Ge5Te6 (R-3m) | HSEsol | ΔH_f: -0.04 eV atom⁻¹
Hf2O2Sb (I4/mmm) | r2SCAN meta-GGA | G: 84 GPa | elastic modulus (E): 215 GPa
AlB4Mn2 (Immm) | r2SCAN meta-GGA | ΔH_f: -0.26 eV atom⁻¹
Na2Ni3(PO4)2(OH)2 (C2/m) | r2SCAN+U | B_0: 96 GPa
Dy2Ni3Ga5 (Ibam), (100) surface | r2SCAN meta-GGA | surface formation energy: 1.63 J m-2
La2PtSi2 (C2/m) | r2SCAN meta-GGA (remark: the magnetic order is undecided) | absolute DOS spin polarization at E_F: 49 % | FM stabilisation energy against the most favourable competing order: 3.2 meV per magnetic atom
AlCNSi (Pca21) | r2SCAN meta-GGA | ΔH_f: -0.91 eV atom⁻¹
Mg3O6W (P21/c) | a calculation of effective masses (r2SCAN on HSE06's structure, without spin-orbit coupling) | electron density-of-states effective mass: 2.49 m₀ | valence-band DOS effective mass: 5.53 m₀ | avg. m_h*: 3.72 m₀ | minimum energy separation to the next conduction band for states near the CBM: 0.21 eV | electron effective mass in the lightest direction: 1.40 m₀ | electron effective mass in the heaviest direction: 2.43 m₀
cubic gallium(III) arsenide | G₀W₀@r2SCAN, with spin-orbit coupling where it matters, at 300 K | DOS mass of holes m_dh from G0W0 quasiparticle bands: 0.61 m₀
BrF3 (Cmc21), (110) surface | r2SCAN+rVV10 | surface formation energy: 0.14 J m-2
scheelite-type strontium molybdate (I41/a) | r2SCANh, of the electrons alone, at long wavelengths | birefringence magnitude: 0.000 | real part of the refractive index: 1.828; vs experiment: refractive index = 1.91 (at 589 nm)
Li3Ta12O31 (Pm) | r2SCAN meta-GGA | theoretical density: 7.60 g/cm³ | ΔE vs. competing phases: 61 meV atom⁻¹ | cohesive energy E_c: 7.07 eV atom⁻¹ | DOS at E_F: 0.01 per eV per atom
Be2CuGaS4 (I-4) | r2SCAN meta-GGA | G: 53 GPa | elastic modulus (E): 134 GPa
hexagonal K3Bi (P63/mmc) | r2SCAN+rVV10 | ΔH_f: -0.51 eV atom⁻¹; vs experiment: formation enthalpy = -54.1 kcal/mol (Na3Bi type, 298 K)
MgO3Pb2 (Pnma) | r2SCAN meta-GGA | magnetization M: 0.00 μB per atom
CsBi3Se5 (Pnma), (102) surface | r2SCAN+rVV10 | surface formation energy: 0.40 J m-2
CuAu-ordered Ga2SbAs (P-4m2) | r2SCAN+rVV10 | G: 40 GPa | elastic modulus (E): 99 GPa
NdSeF (P4/nmm) | r2SCAN+D4 | G: 50 GPa | elastic modulus (E): 128 GPa
CrO8STi (P1) | r2SCAN+U | ΔH_f: -1.98 eV atom⁻¹
BeZnGe2As4 (I-4) | r2SCAN meta-GGA | max. principal κ_L (300 K, BTE, r2SCAN): 28.86 W/mK
Ti6Ga2O (Fm-3m) | r2SCAN meta-GGA | magnetization M: 0.00 μB per atom
O32Sr2Ta15 (R-3) | r2SCAN meta-GGA | root-mean-square Fermi speed ⟨v_F²⟩^(1/2): 0.77 10⁵ m/s | a-axis plasma frequency: 0.62 eV | plasma frequency along the b axis: 0.62 eV | plasma frequency ω_p along c: 0.49 eV
CuGeY2 (Amm2) | r2SCAN meta-GGA | theoretical density: 5.77 g/cm³ | ΔE vs. competing phases: 37 meV atom⁻¹ | cohesive energy E_c: 4.66 eV atom⁻¹ | DOS at E_F: 0.50 per eV per atom
IrPTe (Pbca) | HSE06+D3 | frequency of the highest optical mode at Γ calculated with the HSE06 hybrid functional, neglecting LO–TO splitting: 444 cm-1 | HSE06 Raman efficiency of the most intense line above 50 cm⁻¹: 3290.0 10⁻⁹ per cm and steradian | integrated intensity of the strongest Raman mode normalized to the total spectral area, calculated with HSE06: 22 % | total Raman scattering efficiency above 50 cm⁻¹ (HSE06, LO modes excluded): 14931.7 10⁻⁹ per cm and steradian
ordered Cs0.5Na0.5AgTe (C2/m) | r2SCAN+rVV10 | magnetization M: 0.00 μB per atom
MgNa6O4 (P63mc) | HSE06 hybrid DFT | calculated direct band gap: 3.80 eV
Sr3Ga3Al (Imm2), spin-orbit: if heavy | r2SCAN with the coupling to phonons | electronic heat capacity coefficient calculated with r2SCAN, after any correction for spin-orbit interaction: 16.12 mJ/(mol K²)
ordered YMg1.5Zn1.5 (11-20) surface (R3m) | r2SCAN meta-GGA | surface formation energy: 1.12 J m-2
GeOZr3 (Cmcm) | a learned potential, harmonic, on a structure that the potential relaxed and DFT didn't | lowest zone-center optical phonon frequency (MLIP, imaginary shown as negative): 117 cm-1 | ML-potential frequency of the top Gamma-point phonon excluding the LO shift: 464 cm-1 | lowest phonon frequency at cell-doubling wavevectors from a machine-learning potential (negative if imaginary): 65 cm-1 | imaginary soft-mode frequency from an ML potential (most negative value, 0 if none): 0 cm-1 | maximum phonon frequency (machine-learning potential): 466 cm-1 | average phonon frequency from a machine-learning interatomic potential: 225 cm-1
NiAs-type TiSb (P63/mmc) | r2SCAN+rVV10 | ΔH_f: -0.58 eV atom⁻¹; vs experiment: formation enthalpy = -127 kJ/mol, or -0.656 eV per atom (give or take 0.025, at 298 K, by direct synthesis calorimetry)
F6NiPb (R-3) | Boltzmann equation in r2SCAN | Wigner coherence term as a fraction of the total lattice thermal conductivity at 300 K (r2SCAN, Boltzmann transport): 4.89 % | average phonon broadening relative to mode frequency at 300 K from the BTE with the r2SCAN functional: 3.35 %
Ba5In4S7Te4 (Imm2) | HSE06+D3 | calculated direct band gap: 2.15 eV | theoretical density: 5.17 g/cm³ | ΔE vs. competing phases: 2 meV atom⁻¹; vs experiment: band gap = 2.13 eV (optical absorption edge)